Computed values

Formula	Symmetry	System	Theory	Result	observed
Rb2IrN2	P-3m1, no. 164	-	DFT (r2SCAN)	mass per unit volume 5.11 g/cm³; energy above the convex hull of competing phases 91 meV atom⁻¹; total DOS at the Fermi energy 0.19 per eV per atom	-
Ag2ZnSiSe3S	Cm, no. 8	temperature: 900, bands: hse06, doping: 19	Boltzmann transport at a constant relaxation time (r²SCAN's bands fitted to HSE06's, with spin-orbit coupling)	thermopower at n = 10¹⁹ cm⁻³ and T = 900 K within the constant scattering time approximation -225 uV/K; conductivity mass of electrons (n = 10¹⁹ cm⁻³, T = 900 K) 0.21 m₀; n-type complexity factor Nv*K* at 900 K and n = 10¹⁹ cm⁻³ 0.8; maximum n-type power factor at 900 K (τ = 10 fs) 8.2 μW/(cm K²); (S²σ)_max for electron doping along the highest-PF axis (CRTA, τ = 10 fs, T = 900 K) 8.8 μW/(cm K²); n-type PF_best/PF_worst at 900 K and the optimal doping for the best axis 1.2	-
BaCuScS3	Cmcm, no. 63	-	hybrid DFT (HSE06)	calculated smallest direct band-gap energy Eg,dir 2.00 eV	optical gap 2.06 eV (at an unstated temperature, by diffuse reflectance, on a powder)
Ba3Mn2O8	R-3m	-	hybrid DFT (HSE06)	calculated electronic band gap 3.51 eV	-
MoTeS	P-3m1, no. 164	-	AMSET without the carriers' screening of phonons (r²SCAN's bands fitted to HSE06's, with spin-orbit coupling)	n-type carrier mobility at 900 K computed with AMSET 28 cm²/(V s); AMSET-calculated n-type mobility at 900 K along the axis with the second-highest mobility 33 cm²/(V s); electron POP scattering rate at 900 K (undoped crystal) 28.1 per ps; relative contribution of polar optical phonons to electron scattering in the pure crystal at 900 K 61 %; best-to-worst-axis S²σ ratio at 900 K from AMSET, at the electron concentration that maximizes the best-axis S²σ 4.6; σ (AMSET, ne = 10¹⁹ cm⁻³, T = 900 K) 109 S/cm	-
ScGe3Te6	P2_1/m, no. 11	-	r²SCAN+rVV10	magnetic moment 0.00 Bohr magnetons per atom	-
Cu2ZnSiSe2S2	C2, no. 5	-	DFT (r2SCAN)	enthalpy of formation -0.58 eV atom⁻¹	-
Ba2Mn2Bi2O	P63/mmc	(11-20) surface	r²SCAN+rVV10	surface energy σ 0.82 J m⁻²	-
LiLu4Ge4	Pnma, no. 62	-	r²SCAN, harmonic	highest lattice vibrational frequency from the r2SCAN meta-GGA 395 1/cm; ω_min at cell-doubling q-points (r2SCAN, negative if imaginary) 28 1/cm; high-to-low edge ratio of the lowest-lying vibrational band gap at the r2SCAN level (1 if no gap opens) 1.07; 1D u_rms(Ge) at 0 K (r2SCAN) 0.0411 Å; average vibrational frequency of Ge (r2SCAN) 158 1/cm; mean force constant of Ge (r2SCAN) 117 N/m	-
BiSe2	C2/m	-	AMSET (on HSE06's bands)	electron mobility in the photodiode 163.7 cm²/(V s); μp in the photodiode 99.8 cm²/(V s)	-
AcOF	F-43m, no. 216	-	Boltzmann equation in r²SCAN	fraction of the phonon thermal conductivity carried by interband tunneling at 300 K (r2SCAN BTE) 1.00 %; κL,max/κL,min at 300 K (r2SCAN, BTE) 1.00; worst-direction phonon thermal conductivity kph at 300 K (Boltzmann transport, r2SCAN) 12.19 W/mK; average phonon broadening relative to mode frequency at 300 K from the BTE with the r2SCAN functional 1.90 %; mean phonon thermal conductivity at 300 K calculated with the r2SCAN functional 12.19 W/mK	-
Zr4Os2N	Fd-3m, no. 227	-	DFT (r2SCAN)	magnetic moment 0.00 Bohr magnetons per atom	-
Bi3ScO6	R-3, no. 148	-	r²SCAN's bands fitted to HSE06's (with spin-orbit coupling)	HSE06+SOC band gap of the bands used 3.14 eV	-
ScAsO3	Pnma	temperature: 300	Boltzmann equation in the hybrid HSE06	directionally averaged HSE06 κL at 300 K 6.25 W/mK; lowest directional lattice thermal conductivity at 300 K from the Boltzmann transport equation with HSE06 5.63 W/mK; max-to-min anisotropy ratio of the phonon thermal conductivity at 300 K from HSE06 BTE calculations 1.26; mean ratio of phonon linewidth to phonon frequency at 300 K from the Boltzmann equation with HSE06 force constants 2.27 %; ratio of coherences' conductivity κC to total lattice thermal conductivity at 300 K (Boltzmann equation, HSE06) 9.15 %	-
La4Ga6O15	Ima2, no. 46	-	DFT (PBEsol)	enthalpy of formation -2.59 eV atom⁻¹	-
YMoB4	Pbam, no. 55	-	r²SCAN+rVV10	enthalpy of formation -0.69 eV atom⁻¹	-